According to HSE, ordered Cu₂HgSn₀.₅Ge₀.₅Se₄ (No. 38) has a calculated E_g (direct) of 0.386 eV.
At the HLE17 level, BaPbHgO₂Cl₂ (No. 8) shows a hole eff. mass (directional harmonic avg.) of 2.731 m0.
According to MACE-MPA-0 (machine-learned potential), LaIrSbO6 (P312) has an arithmetic mean of the Voigt and Reuss shear moduli of 43.17 GPa, a VRH-averaged elastic modulus E of 116.6 GPa, an elastic stiffness coefficient c11 of 206.5 GPa, an elastic stiffness coefficient c12 of 115.7 GPa, an elastic stiffness coefficient c13 of 99.07 GPa and an elastic stiffness coefficient c33 of 150.8 GPa.
At the r2SCAN+rVV10 level, BScN2 (P-3m1) shows a hole eff. mass (directional harmonic avg.) of 0.601 m0.
At the BEEF-vdW level, Ta₃W₂Ru (No. 65) shows an electronic DOS in a window of about ±0.4 eV centered on the Fermi energy of 0.503 states/eV per atom.
At the r2SCAN+rVV10 level, SnSb2Te4 (R-3m) (at 4.5 GPa) shows an atomic volume of 29.7 A^3/atom. Experimentally, SnSb2Te4 (R-3m) at ambient pressure has a volume of 31.94 Å³/atom (diffraction).
According to GGA-PBEsol, Hg₂ZnSe₂Te (No. 119) has a softest optical mode frequency at q = 0 (negative if unstable) of 18.96 1/cm.
According to HSE, ordered CsCuCdSe₁.₅S₀.₅ (No. 8) (uniaxial strain ε = +2.25% along [100]) has an atomic volume of 30.6 A^3/atom.